Simulation summary

InGaSc2N4 (space group R3m), +3% biaxial strain in the (0001) plane by GGA-PBE → volume 14.9 A^3/atom
Pd4Ni3 (space group R-3m), +3% biaxial strain in the (0001) plane by GGA-PBEsol → density of electronic states g(E) within roughly 0.2 eV on either side of the Fermi level 1.606 states/eV per atom, spin polarization around the Fermi energy -70.12 %, max. atomic spin moment m_s 0.936 μ_B, total energy per atom referenced to zero strain 24.28 meV per atom, average of the two in-plane principal stresses (tension taken as positive) 9.337 GPa
wurtzite MgTe (space group P63mc) by r²SCAN → volume 33.7 A^3/atom; vs expt.: volume 32.42 Å³/atom (diffraction)
HfNiSi₄ (space group P2/c), P = 9 GPa by GGA-PBE → density of electronic states g(E) within roughly 0.4 eV on either side of the Fermi level 0.374 states/eV per atom
MoReTe4 (space group P-6m2), at 3 GPa by GGA-PBEsol (remark: doubtful: the k-mesh, or the interpolation on it, may be too coarse) → electronic DOS g(E_F) 0.655 states/eV per atom
Ge₅SiN₈ (space group Pm) by GGA-PBEsol (remark: doubtful: it includes the strain energy of another functional's geometry) → E_form -0.37 eV per atom
TiSnS₄ (space group Imma) by GGA-PBEsol → E_form -0.84 eV per atom
W2SeTe3 (space group P3m1) by rev-vdW-DF2 → density 9.502 g/cm3, avg. NN distance r_NN 2.677 Å, lattice constant a 3.476 Å, mean distance between the tungsten site and the 6 closest atoms 2.691 Å